Simulation summary

Compound & Space group & System & Theory & V/N [Å³ per atom] & experimental value \\
\hline
tetragonal ordered Cd0.5Zn0.5Se & P-4m2, #115 & - & r²SCAN+rVV10 & 25 & - \\
TlBiS2 & R-3m & - & optB86b-vdW & 27 & volume = 26.59 Å³/atom (295 K, diffraction) \\
cubic Zr3Ta3C & Fd-3m, #227 & - & r2SCAN meta-GGA & 18 & - \\
WO2 & P21/m & - & r2SCAN meta-GGA & 12 & WO2 (P21/c): volume = 11.09 Å³/atom (diffraction) \\
trigonal Fe2NiH & P-3m1, #164 & - & r2SCAN meta-GGA & 9 & - \\
trigonal PtS2 & P-3m1, #164 & - & vdW-DF-cx & 18 & volume = 18.26 Å³/atom (diffraction) \\
Sc3Pd2Au4 & I4/mmm & - & r2SCAN meta-GGA & 18 & - \\
Gd2N & P-3m1 & - & r2SCAN meta-GGA & 22 & - \\
rhombohedral Ca2SbI & R3m, #160 & - & rev-vdW-DF2 & 35 & - \\
monoclinic CsGeH3 & P21/m, #11 & - & r²SCAN+rVV10 & 21 & - \\
rhombohedral AlSi4C4N & R3m, #160 & - & r²SCAN+rVV10 & 10 & - \\
tetragonal ZnInGa2 & P42/mnm, #136 & - & r2SCAN meta-GGA & 21 & - \\
orthorhombic NaLiMg(O2)2 & Imma, #74 & - & r²SCANh & 11 & - \\
PdPt2P6 & P21/c & - & r²SCAN+rVV10 & 16 & - \\
Zr3Te2Cl6 & P-3m1 & no spin & r²SCAN+rVV10 & 28 & - \\
BiCd2SbI4 & P2/m & - & r²SCAN+rVV10 & 36 & - \\
hexagonal Li2Pd & P6/mmm, #191 & - & r2SCAN meta-GGA & 14 & volume = 14.02 Å³/atom (diffraction) \\
monoclinic B2F4 & P21/c, #14 & - & HSE06+D3 & 14 & volume = 14.07 Å³/atom (diffraction) \\
tetragonal K6InP2 & I4/mcm, #140 & - & r²SCAN+rVV10 & 52 & - \\
cubic NbRu4Ga3 & Im-3m, #229 & - & r2SCAN meta-GGA & 14 & - \\
CoRuB2 & Cmcm & - & r2SCAN meta-GGA & 9 & - \\
MgBeSiO4 & Cmcm & - & r2SCAN meta-GGA & 9 & - \\
tetragonal ZrNbCuSi2As2 & P4/nmm, #129 & - & r2SCAN meta-GGA & 16 & - \\
tetragonal CuIn2PSe2 & I-4m2, #119 & - & r2SCAN meta-GGA & 25 & - \\
tetragonal NaAgI2 & P4/mmm, #123 & - & r²SCAN+rVV10 & 30 & - \\
Rb9In4As7 & P-1 & - & r2SCAN meta-GGA & 35 & - \\
tetragonal Fe2ZnGa5 & P42/m, #84 & - & r2SCAN meta-GGA & 16 & - \\
OsIrGeAs3 & Pm & - & r²SCAN+rVV10 & 17 & - \\
rhombohedral TiV2O7 & R-3, #148 & - & r²SCAN+U+rVV10 & 15 & - \\
rhombohedral MgNiO2 & R-3m, #166 & - & r²SCANh & 9 & - \\
orthorhombic Ni3Ge2 & Cmcm, #63 & - & r2SCAN meta-GGA & 12 & - \\
rhombohedral AlS & R-3m, #166 & - & HSE06+D3 & 21 & - \\